Simulation summary

| Crystal | Space group | Functional | Remark | Result | experiment |
|---|---|---|---|---|---|
| iron diindium tetrasulfide | P-3m1 | Boltzmann equation in r²SCAN+rVV10 | without scattering by spins | lattice thermal conductivity anisotropy κ$_{max}$/κ$_{min}$ at 300 K (dispersion-corrected r2SCAN) 6.35; lowest directional κ$_L$ at 300 K (r2SCAN, phonon BTE) 0.85 W/m·K; directionally averaged lattice thermal conductivity κ$_L$ at 300 K from the r2SCAN phonon BTE 3.86 W/m·K | FeIn2S4 (Fd-3m): thermal conductivity 3.6 W/(m K) (polycrystal, 98% dense, 300 K, PPMS thermal transport option and laser flash) |
| GeSi$_3$Te$_4$ | R3m | Boltzmann equation in r²SCAN+rVV10 | without scattering by electrons | lattice thermal conductivity anisotropy κ$_{max}$/κ$_{min}$ at 300 K (dispersion-corrected r2SCAN) 1.33; κ$_{lat}$ along the lowest-conductivity axis (T = 300 K, r2SCAN+rVV10) 3.87 W/m·K; directionally averaged lattice thermal conductivity κ$_L$ at 300 K from the r2SCAN phonon BTE 4.71 W/m·K | - |
| AsIn$_3$P$_2$ | Cc | Boltzmann equation in r²SCAN+rVV10 | - | lattice thermal conductivity anisotropy κ$_{max}$/κ$_{min}$ at 300 K (dispersion-corrected r2SCAN) 1.13; κ$_{lat}$ along the lowest-conductivity axis (T = 300 K, r2SCAN+rVV10) 29.74 W/m·K; mean relative phonon linewidth at 300 K (dispersion-corrected r2SCAN) 0.7 %; directionally averaged lattice thermal conductivity κ$_L$ at 300 K from the r2SCAN phonon BTE 31.44 W/m·K | - |
| Cu$_2$SiTe$_3$ | Cc | Boltzmann equation in r²SCAN+rVV10 | - | lattice thermal conductivity anisotropy κ$_{max}$/κ$_{min}$ at 300 K (dispersion-corrected r2SCAN) 1.07; κ$_{lat}$ along the lowest-conductivity axis (T = 300 K, r2SCAN+rVV10) 6.73 W/m·K; mean relative phonon linewidth at 300 K (dispersion-corrected r2SCAN) 1.2 %; directionally averaged lattice thermal conductivity κ$_L$ at 300 K from the r2SCAN phonon BTE 6.93 W/m·K | - |
| Ge$_2$Hg$_2$PSb$_3$ | C2 | Boltzmann equation in r²SCAN+rVV10 | without scattering by electrons; metallic, and in good metals electrons carry most of the heat; the lattice part leaves out scattering by electrons, so may be too high | lattice thermal conductivity anisotropy κ$_{max}$/κ$_{min}$ at 300 K (dispersion-corrected r2SCAN) 1.23; κ$_{lat}$ along the lowest-conductivity axis (T = 300 K, r2SCAN+rVV10) 0.66 W/m·K; directionally averaged lattice thermal conductivity κ$_L$ at 300 K from the r2SCAN phonon BTE 0.76 W/m·K | - |